First-principles data

W$_4$Se$_3$S$_3$Te$_2$ (P1, triclinic) by HSE06+D3(BJ) → E$_f$ -0.62 eV/atom
RbKMg$_2$Sb$_2$ (P4mm, tetragonal) by MACE-MPA-0 (machine-learned potential) → C44 11.82 GPa, ν$_H$ 0.250, longitudinal wave speed c$_L$ in a polycrystal 3.407 km/s, isotropic aggregate V$_S$ 1.968 km/s, Debye temperature (elastic) 200.9 K
Al$_4$As$_3$Sb (Pmm2, orthorhombic), P = 4.5 GPa by DFT-r2SCAN → cell volume per atom 23.1 Å³/atom
zinc-blende cadmium monosulfide (F-43m, cubic), uniaxial [001] strain of -1% by DFT-r2SCAN → ρ$_{calc}$ 4.719 g/cm3, average nearest-neighbour interatomic distance 2.546 angstrom, shortest Cd–X distance (X in the first shell) 2.546 angstrom, distance from Cd to its farthest first-shell neighbor 2.546 angstrom, strain averaged over the two transverse directions 0.428 %; vs experimental value: unstrained CdS (cubic, F-43m): density 4.82 g/cm³
Ga3BP3Sb (Amm2) by DFT-PBEsol (remark: doubtful) → one-third of the trace of the high-frequency dielectric tensor 12.02, κ$_l$,avg (300 K) 39.02 W m⁻¹ K⁻¹, direction-averaged lattice contribution to the thermal conductivity at 300 K with every element isotopically pure 40.64 W m⁻¹ K⁻¹, n$_∞$ (orientational average) 3.466
Si (elemental silicon) (P-62m, hexagonal) by DFT-r2SCAN → ρ$_{calc}$ 3.339 g/cm3, average nearest-neighbour interatomic distance 2.602 angstrom, lattice parameter along the a axis 7.323 angstrom, c-axis lattice parameter 2.707 angstrom, first-shell ⟨d⟩ at the Si site 2.709 angstrom; vs experimental value: Si (phase not stated): density 2.33 g/cm³ (p+ diffused layer)
GaAlB$_2$P$_4$ (Amm2, orthorhombic), -3% (001) biaxial strain, out-of-plane dimension fixed by revM06 → calculated band-gap energy 2.31 eV
LiVSe$_3$ (Cm, monoclinic) by mBJ → calculated band-gap energy 0.96 eV
hexagonal nickel monotelluride by SevenNet-0 (machine-learned potential) → cell volume per atom 18.5 Å³/atom; vs experimental value: volume 18.15 Å³/atom (diffraction)
SrErIr$_4$ (F-43m, cubic) by DFT-HSE06 → cell volume per atom 18.1 Å³/atom
CaCu4In (F-43m), +1.5% uniaxial strain along [001] by DFT-HSE06 → density of states within about 0.2 eV of the Fermi energy 0.392 states/eV per atom, strain energy E$_s$ 0.965 meV/atom, σ$_{uniaxial}$ (tensile > 0) 1.267 GPa
CaAgSb (P6$_3$mc, hexagonal) by DFT (LDA) → lowest zone-center optical phonon frequency (negative if imaginary) 75.09 cm-1
GaAlIn2SbAs3 (Pmm2) by DFT-HSE06 → E$_f$ -0.37 eV/atom
Li$_2$CdSiSe$_4$ (I-4, tetragonal) by DFT-PBEsol → C13 31.66 GPa, C33 47.79 GPa, C44 20.41 GPa, ν$_H$ 0.329, longitudinal wave speed c$_L$ in a polycrystal 3.637 km/s, isotropic aggregate V$_S$ 1.837 km/s
InAl$_3$P$_4$ (P-4m2, tetragonal) by SCAN+rVV10 → calculated band-gap energy 1.83 eV
Be2CuAlTe4 (I-42m), at 3 GPa by DFT-r2SCAN → lattice parameter along the a axis 5.745 angstrom, c-axis lattice parameter 11.57 angstrom, ρ$_{calc}$ 5.384 g/cm3, average nearest-neighbour interatomic distance 2.466 angstrom, shortest Te–X distance (X in the first shell) 2.437 angstrom, distance from Te to its farthest first-shell neighbor 2.586 angstrom
PtNiGe2 (Pmc21) by DFT-r2SCAN → density of states within about 0.2 eV of the Fermi energy 0.288 states/eV per atom
CdSbP (I2$_1$2$_1$2$_1$, orthorhombic) by DFT-PBEsol (remark: without LO-TO splitting) → ω$_{max}$(Γ) 334 cm-1
YPd$_2$CuGa$_2$ (P-3m1, trigonal) by optB88-vdW → cell volume per atom 17.3 Å³/atom
Sn$_2$GeSi (R3m, rhombohedral), (0001) plane strained biaxially by -3% by GW (G₀W₀@r2SCAN) (remark: doubtful) → calculated band-gap energy 0.53 eV
InAuNiSn (P3m1, trigonal) by PET-OMat-S (machine-learned potential) → E$_f$ -0.21 eV/atom
Zr$_2$P$_2$O (C2/m, monoclinic) by MACE-MPA-0 (machine-learned potential) (remark: without LO-TO splitting) → ω$_{max}$(Γ) 561 cm-1
Pt2ZnB (Imma) by DFT-PBEsol → density of states within about 0.4 eV of the Fermi energy 0.244 states/eV per atom, highest Γ-point phonon frequency of the simulation cell 636.8 cm-1
Cs$_2$K$_2$Cd$_4$AsP$_3$ (Cm, monoclinic), P = 2 GPa by DFT-PBEsol → cell volume per atom 28.0 Å³/atom